DFT results

rigid-ion Morse (force field) predicts that GeSiO4 (space group P21) (-1.6% biaxial strain in the (001) plane) has a volume of 17 Å³ per atom.
r²SCAN predicts that NaZnP (space group P4/nmm) has a volume of 19 Å³ per atom.
PBEsol gives ordered In$_{0.2}$Ga$_{0.4}$Al$_{0.4}$Sb (space group Imm2) (+2% (100) biaxial strain, out-of-plane dimension fixed) a strain energy per atom of 8.547 meV per atom and a direction-averaged in-plane stress σ$_{ip}$ (positive for tension) of 2.219 GPa.
Measurements on Co (P63/mmc) find a saturation moment per atom of 1.72 μB (from saturation magnetisation). PBEsol gives hcp Co (space group P6$_3$/mmc) a magnetization M of 1.6 μB/atom.
PBEsol gives PtCdGa$_4$Bi$_4$ (space group C222) (pressure: 4.5 GPa) a lattice parameter a of 6.442 Å, a unit-cell parameter b of 11.55 Å, a c lattice constant of 6.202 Å, a density of 10.24 g/cm3, an average nearest-neighbour interatomic distance of 2.756 Å and a mean Pt-site bond distance (CN = 8) of 2.754 Å.
PBEsol predicts that MnCoNi2 (space group Pmmm) (-2.4% uniaxial strain along [100]) has a calculated E$_g$ of 0.0 eV.
rev-vdW-DF2 predicts that PtCu (space group Cmmm) (remark: doubtful: it includes the strain energy of another functional's geometry) has a heat of formation of -0.1 eV/atom.
LDA predicts that CuAsPCl (space group P3m1) has an incompressibility of 52 GPa.
PBEsol predicts that BaPbTi$_2$O$_6$ (space group Pmm2) has a d$_{max}$ from Ba to its first coordination shell of 2.957 Å.
PBE gives WS$_3$ (space group Pm$\bar{3}$m) a near-Fermi-level density of states (DOS, window half-width ≈ 0.2 eV) of 0.651 states/eV per atom.
PBEsol predicts that SbBN$_2$ (space group R3m) ((0001) in-plane biaxial strain of -1.6%) has a near-Fermi-level density of states (DOS, window half-width ≈ 0.2 eV) of 0.218 states/eV per atom, an avg. Fermi velocity v$_F$ of 5.135 10⁵ m/s, a strain energy per atom of 9.070 meV per atom and a direction-averaged in-plane stress σ$_{ip}$ (positive for tension) of -8.990 GPa.
PBE gives ordered Ba$_{0.5}$Ca$_{0.5}$TiO$_3$ (space group Pmm2) (uniaxially strained by +1.5% along [010]) a strain energy per atom of 1.420 meV per atom and a σ (uniaxial, tension positive) of 2.230 GPa.
r²SCAN predicts that Sr2MgIrO6 (space group Fm-3m) (-3.6% biaxial strain in the (001) plane) (remark: not the ground state) has a magnetization M of 0.3 μB/atom.
LDA gives VSnS$_4$ (space group P$\bar{3}$m1) (uniaxially strained by -1% along [1$\bar{1}$00]) a volume of 19 Å³ per atom.
PET-OMat-S+D3(BJ) (machine-learned potential) predicts that MgZnHg6SeSTe6 (space group R3m) (-0.75% biaxial strain in the (0001) plane) has a strain energy per atom of 0.843 meV per atom and a direction-averaged in-plane stress σ$_{ip}$ (positive for tension) of -0.575 GPa.
Experiment gives unstrained LaCo5 (P6/mmm) a volume of 14.96 Å³/atom (diffraction). PBEsol gives CaCu5-type LaCo5 (space group P6/mmm) (-2% biaxial strain in the (0001) plane) a volume of 14 Å³ per atom.